Computed values

formula  symmetry  system  experimental value  method  remark  result
ZrCo6Ge6  P6/mmm  -  -  PBEsol  -  DOS near E_F (about ±0.4 eV) 0.786 states/eV per atom
TaNbS2Se2  -  two-dimensional crystal, uniaxially strained by -1% along a shortest lattice vector  -  PBE  -  electron work function 5.0 eV
zinc-blende SiGe  F-43m  -  -  PBEsol  -  theoretical smallest direct gap 1.337 eV
WMoS4  P-6m2  +3% biaxial strain in the (0001) plane, other dimensions held  unstrained WMoS4 (alloy, P63/mmc): smallest direct gap 1.85 eV (photoluminescence)  GLLB-SC  -  theoretical smallest direct gap 1.350 eV
In3Ag5O4  C2/m  -  -  LDA  -  DOS near E_F (about ±0.4 eV) 0.222 states/eV per atom
Sr2ZrTiO6  P4/mcc  biaxially strained by +3% in the (001) plane  -  GLLB-SC  doubtful  average electron effective mass 1.05 mₑ
Ti3SiSe8  C2/m  -  -  SevenNet-0 (machine-learned potential)  -  Voigt–Reuss–Hill shear modulus 28.15 GPa; VRH Young's modulus 68.20 GPa
ZrSiO4  P-6m2  at the lattice parameters of GeSiO4  -  r²SCAN  -  reciprocal of the direction-averaged inverse hole effective mass 1.900 mₑ
NiCuAl  P3m1  biaxially strained by +1.2% in the (10-10) plane  -  PET-OMAD-S (machine-learned potential)  -  E_strain 2.598 meV/atom; average of the two in-plane principal stresses (tension taken as positive) 2.843 GPa
Ag2Cu3NiSn2  Pm  +3% biaxial strain in the (100) plane, other dimensions held  -  PBE  doubtful  E_strain 17.39 meV/atom
NaBiSeTe  R3m  -  -  PBEsol  -  compression modulus 33 GPa
HfSSe  P3m1  -  -  optB88-vdW  -  average volume per atom 24 Å³ per atom
In4As3P  P-43m  uniaxial strain ∥ [001]: +0.75%  -  AM05  -  E_strain 0.215 meV/atom; σ (uniaxial, tension positive) 0.359 GPa
SiSSe  P3m1  -  SiSSe (phase not stated): density 2.63 g/cm³ (orthorhombic, shock-synthesised)  PBE+D3(BJ)  -  mass density 3.984 g/cm3; average distance from each atom to its closest neighbor 2.375 angstrom; unit-cell edge length a 3.376 angstrom; c-axis lattice parameter 5.875 angstrom; Si-site bond length averaged over the 6 nearest neighbours 2.389 angstrom
GeSi4C5  I-4m2  uniaxial strain ∥ [110]: +1.2%  -  LDA  -  average volume per atom 10 Å³ per atom
Hf3SnO8  P2/m  at p = 3 GPa  -  LAK  -  average electron effective mass 0.64 mₑ
NiAl  P4/mmm  at the lattice parameters of TiAl  -  PBE  -  transverse sound velocity v_t of the polycrystalline aggregate 2.241 km s⁻¹; Debye temperature (elastic) 290.6 K
MoVS4  -  sheet, on the lattice of HfVS4  -  PBEsol  -  electron work function 5.6 eV
TiTaNb2Co8  R3m  biaxially strained by -3% in the (0001) plane  -  r²SCAN  -  DOS near E_F (about ±0.4 eV) 1.307 states/eV per atom; E_strain 37.50 meV/atom; average of the two in-plane principal stresses (tension taken as positive) -16.68 GPa
NiRhAsBi  P3m1  -  -  PBEsol  -  DOS near E_F (about ±0.2 eV) 0.651 states/eV per atom; ⟨v_F⟩ 5.092 10⁵ m/s
Ag  -  -  bulk modulus 103.6 GPa  AM05  -  compression modulus 114 GPa
SnSi3Ge4  Amm2  +2.4% biaxial strain in the (001) plane, other dimensions held  -  PBEsol  -  E_strain 12.35 meV/atom; average of the two in-plane principal stresses (tension taken as positive) 3.514 GPa
Sr2HfTiO6  Amm2  -1.2% uniaxial strain along [100]  -  r²SCAN  -  unit-cell edge length a 7.865 angstrom; unit-cell edge length b 5.729 angstrom; c-axis lattice parameter 5.764 angstrom; mass density 6.363 g/cm3; average distance from each atom to its closest neighbor 2.082 angstrom; shortest Sr–neighbor distance in the first coordination shell 2.680 angstrom
CaMgCo2Al8  Cmmm  (001) biaxial strain, ε_∥ = +2%, ε_⊥ = 0  -  LDA  -  theoretical band gap E_g 0.0 eV